Computed values

ordered CsCuCdSe1.5S0.5 (space group Cm), +1.5% uniaxial deformation along [100]
functional: DFT-PBEsol
remark: doubtful
hole effective mass mh* harmonically averaged over directions: 1.167 mₑ

ZrPtSi3 (space group P2/m)
functional: DFT-r2SCAN
average DOS within approximately ±0.2 eV of the Fermi level: 0.241 states/eV per atom

CO2 (space group Cmce), at 0.5 GPa
functional: r2SCAN+D4
calculated Eg: 7.25 eV

Ba3Sn5 (space group Cmcm), (001)-plane biaxial strain: +2%
functional: PBEsol+D3
average volume per atom: 34.0 Å^3/atom
experiment: unstrained Ba3Sn5 (Cmcm): volume = 34.51 Å³/atom (diffraction)